- GeSb2Te4 [No. 160], +3% (0001) biaxial strain, out-of-plane dimension fixed: rev-vdW-DF2 mean nearest-neighbor separation 3.031 Å, minimum first-shell coordination distance d_min of Sb 3.050 Å, first-shell Sb bond distance (max.) 3.248 Å
- Ca3Hg2 [No. 127], (110) plane strained biaxially by -0.75%: DFT (PBE) cell volume per atom 30.7 Å³/atom
- Zn8S3Se3Te2 [P3m1]: Stillinger-Weber (force field) bulk elastic modulus 90 GPa
- BaMn2As2 [No. 139], (110) plane strained biaxially by +3%: DFT-LDA mean density of states in a window of roughly ±0.2 eV centred on E_F 0.345 states/eV per atom, largest local spin magnetic moment μ_spin 2.971 Bohr magnetons [experiment: unstrained BaMn2As2 (ThCr2Si2 type, I4/mmm): ordered moment = 3.9 μB (for Mn)]
- W2MoReS8 [No. 25]: PBE+D3(BJ) cell volume per atom 17.2 Å³/atom
- MoSTe [No. 160], [1-100] axis strained uniaxially by -1%: r²SCAN+D3(BJ) calculated E_g (direct) 1.550 eV
- LaLuO3 [R-3c]: SevenNet-l3i5+D3(BJ) (machine-learned potential) frequency of the lowest Γ-point optical mode (negative values denote imaginary frequencies) -92.39 cm-1
- ordered Mg0.6Zn0.4O [No. 166], at p = 4 GPa: DFT (PBE) lattice constant a 3.005 Å, cell parameter along the c axis 36.81 Å, crystallographic density D_x 4.908 g/cm³, mean nearest-neighbor separation 2.117 Å, minimum first-shell coordination distance d_min of O 2.099 Å, first-shell O bond distance (max.) 2.152 Å
- Ca2PbSnF8 [No. 99]: DFT-LDA formation enthalpy -3.26 eV per atom
- cubic BP, +2.25% (001) biaxial strain, out-of-plane dimension fixed: DFT (PBEsol) (remark: without LO-TO splitting) highest phonon wavenumber at q = 0 (without LO–TO splitting) 790 cm-1 [experiment: unstrained BP (zinc blende, F-43m): highest zone-centre phonon = 794 cm⁻¹ (300 K, Raman scattering)]
- GaScN2 [P4/mmm]: DFT (PBEsol) cell volume per atom 10.4 Å³/atom
- TiSi2GeO8 [No. 2], at p = 4 GPa: rigid-ion Morse (force field) cell volume per atom 9.0 Å³/atom
- ordered InP0.8As0.2 [No. 44]: PBE0 calculated E_g (direct) 1.518 eV
- TiNbS4 [No. 65]: MACE-MPA-0 (machine-learned potential) Hill shear modulus 37.77 GPa, Hill-averaged Young's modulus 97.69 GPa, Poisson's ratio (Hill) 0.293, polycrystalline P-wave velocity 5.902 km/s, isotropic aggregate V_S 3.192 km/s, Debye temperature Θ_D from the average sound velocity 390.2 K
- ordered W0.5Mo0.5B2 [No. 187]: DFT (PBE) lattice constant a 3.021 Å, cell parameter along the c axis 14.01 Å, crystallographic density D_x 9.687 g/cm³, mean nearest-neighbor separation 1.941 Å
- MgGe2TeO6 [No. 225]: SevenNet-l3i5 (machine-learned potential) frequency of the lowest Γ-point optical mode (negative values denote imaginary frequencies) -289.8 cm-1
- Mg6SnZnSe8 [No. 12]: DFT (PBE) cell volume per atom 21.6 Å³/atom
- Ir3Te5Se [Cm], +0.8% biaxial strain in the (010) plane: DFT (PBE) cell volume per atom 24.1 Å³/atom
- CoNi2Ge6 [P-3m1]: SevenNet-0 (machine-learned potential) frequency of the lowest Γ-point optical mode (negative values denote imaginary frequencies) 51.58 cm-1
- ZrTe2, 2D slab: revPBE mean density of states in a window of roughly ±0.2 eV centred on E_F 0.323 states/eV per atom
- Na2Sn2O3 [No. 166]: GW (G₀W₀@PBE) calculated band-gap energy 2.31 eV
- GaSb11 [No. 8]: DFT (PBEsol) Sb-site bond length averaged over the 8 nearest neighbours 3.358 Å
- MgHg2O3 [No. 36]: r²SCAN+rVV10 (remark: doubtful: it includes the strain energy of another functional's geometry) formation enthalpy -1.16 eV per atom
- PbGeSi2N4O2 [No. 1]: DFT (PBE) conduction-band effective mass 0.59 m₀
- Al5PAs2Sb2 [No. 8], [001] axis strained uniaxially by +2.4%: r2SCAN meta-GGA (remark: doubtful) directional harmonic mean hole mass ⟨1/m_h*⟩⁻¹ 0.347 m₀
- NbMoRu6 [No. 187]: MACE-MPA-0 (machine-learned potential) (remark: without LO-TO splitting) highest phonon wavenumber at q = 0 (without LO–TO splitting) 196 cm-1
- ordered Hf0.5Ti0.5O2 [No. 113], shear strain of +2.25% between the [100] and [001] directions: DFT (PBE) energy relative to the unstrained structure 1.974 meV per atom, shear stress 2.402 GPa
- Ga4AlAs4Sb [No. 44], [001] axis strained uniaxially by -2.4%: PBE+D4 energy relative to the unstrained structure 2.873 meV per atom, σ (uniaxial, tension positive) -1.571 GPa
- NiAg2Al5 [No. 25], +2.4% (001) biaxial strain, out-of-plane dimension fixed: MACE-MPA-0 (machine-learned potential) energy relative to the unstrained structure 9.988 meV per atom, average in-plane stress (σ_xx + σ_yy)/2 (tensile > 0) 4.004 GPa
- KScZr2O6 [No. 38], in the unit cell of KScTi2O6: HSE06+D3(BJ) calculated band-gap energy 5.40 eV
- AlB5N6 [No. 156], +2% [1-100] uniaxial strain, lateral dimensions fixed: PET-OMat-S+D3(BJ) (machine-learned potential) energy relative to the unstrained structure 5.873 meV per atom, σ (uniaxial, tension positive) 13.93 GPa
- ordered Cd0.5Zn0.5Te [No. 160], (0001) plane strained biaxially by +1%: PET-OMat-S (machine-learned potential) frequency of the lowest Γ-point optical mode (negative values denote imaginary frequencies) 32.65 cm-1